Simulation summary

| Compound | Symmetry | Case | Functional | Remark | Result | observed |
|---|---|---|---|---|---|---|
| Ca6TiO8 | Fm-3m | N on the O site (5-fold site), doped with 12.5% nitrogen | HSE06 hybrid DFT | - | total spin magnetic moment of the cell 1 μB | - |
| hcp Cu | P63/mmc | - | DFT (PBEsol) | - | atomic volume 11 Å³ per atom | Cu (Fm-3m): volume 11.81 Å³/atom (diffraction) |
| La8PdSn2 | C2/m | (001) slab, film thickness 12.9 Å | HSE06 hybrid DFT | - | calculated band gap Eg 0.0 eV | - |
| Ta3WMo2 | Cmmm | (100) slab, film thickness 4.6 Å | HSEsol+SOC | - | electronic DOS in a window of about ±0.2 eV centered on the Fermi energy 0.951 states/eV per atom | - |
| HgZnSe2 | - | (100)-cut slab, approximately 11 Å in thickness, {10-10}-oriented in the parent hexagonal frame, tellurium in place of the outermost selenium | r2SCAN meta-GGA | - | ionisation energy 5.0 eV | - |
| BaGa3 | P63/mmc | - | DFT (PBEsol) | without LO-TO splitting | ω_max(Γ) 185 cm-1 | - |
| MgRh2 | P63/mmc | (10-10) slab, film thickness 8.8 Å | r2SCAN+rVV10 | - | vacuum work function 4.2 eV | - |
| cesium cobalt trichloride (CsCoCl3) | P63/mmc | Cu on the Co site, doped with 25% copper | HSE06 hybrid DFT | - | total spin magnetic moment of the cell 10 μB; maximum site-projected spin moment 2.647 μB | - |